Calculated properties

tetragonal Ru₂NiAl₃ [P4/mmm, #123], (101) slab, 8.4 Å thick layer by DFT-HSE06 => calculated band gap 0.00 eV
AmOCl [P4/nmm], (100) surface, 3.9 Å film by DFT-HSE06 (remark: doubtful) => calculated band gap 2.53 eV
triclinic SnGe₃STe₂Se [P1, #1] by vdW-DF-cx (remark: doubtful: the gap is so narrow that the bands may be crossed or inverted) => calculated band gap 0.11 eV
monoclinic Ti₁₀TaNb [C2/m, #12] by DFT-HSE06 => calculated band gap 0.00 eV
rhombohedral Pd₃Ge₄ [R3̄m, #166] by DFT-HSE06 => calculated band gap 0.00 eV
CaCl2-type PtO₂, (001) slab, 4.7 Å thick layer by LAK => calculated band gap 0.00 eV; vs experiment: PtO2 (P-3m1): band gap = 1.8 eV (nanostructure, quoted from Jin et al.)
tetragonal Ba₂ThS₆ [P4₂/nmc, #137], (100) slab, 10.9 Å thick layer by DFT-r2SCAN => calculated band gap 1.39 eV; vs experiment: bulk Ba2ThS6 (P42/nmc): band gap = 2.46 eV (optical measurement)
Ca₆GaAl, (100)-oriented slab, ~13 Å thick ({110} of the parent tetragonal lattice), outermost Al replaced by In by DFT-HSE06 => calculated band gap 0.00 eV
hexagonal Hf₃N [P6₃22, #182], (112̄0) slab, 11.0 Å thick layer by DFT-PBEsol => calculated band gap 0.00 eV
RhNbO4 [P2/c], (001) surface, 10.2 Å film by DFT-PBEsol => calculated band gap 0.19 eV
monoclinic Ti₄CoAl₃ [Cm, #8] by HISS => calculated band gap 0.00 eV
tetragonal Sc₂RuCo [P4/mmm, #123], (110) slab, 11.1 Å thick layer by r2SCAN-L => calculated band gap 0.00 eV
ScGaAl [Pnma], (100) surface, 9.9 Å film by DFT-PBEsol => calculated band gap 0.00 eV
Sr2LuBiO6 [P21/c], (010) surface, 8.9 Å film by optB88-vdW => calculated band gap 0.94 eV
orthorhombic BaSrZnP₂ [Cmc2₁, #36] by DFT-HSE06 => calculated band gap 1.35 eV
tetragonal Sr₂PdGa₁₀ [I4/mmm, #139], (101) slab, 8.6 Å thick layer by vdW-DF2 => calculated band gap 0.00 eV